Calculated properties

Na5AgAs2S8 (space group Pm) was studied in r2SCAN, where its mean atomic volume equals 25.7 Å³ per atom.

Within r2SCAN, ordered GeTe0.5S1.5 (space group C2) is found to have a mean atomic volume of 27.5 Å³ per atom.

Within r²SCAN+rVV10, La2CoLiC (space group P4/mmm) is found to have a mean atomic volume of 20.9 Å³ per atom.

Within SevenNet-0 (machine-learned potential), ZrRuFeSn (space group F-43m) is found to have a mean atomic volume of 16.3 Å³ per atom.

Within LDA, B3AlSb4 (space group Amm2) is found to have a mean atomic volume of 20.1 Å³ per atom.

Within PBEsol, Fe3GeO4 (space group I-42m) (remark: not the ground state) is found to have a mean atomic volume of 12.5 Å³ per atom.

PdNi2 (space group P-3m1) (+0.75% equibiaxial strain in (0001)) was studied in MEAM (force field), where its mean atomic volume equals 12.6 Å³ per atom.

open-framework elemental silicon (Si24) was studied in modified Tersoff (force field), where its mean atomic volume equals 21.9 Å³ per atom. In experiments on Si (Fd-3m), the volume is 20.02 Å³/atom (diffraction).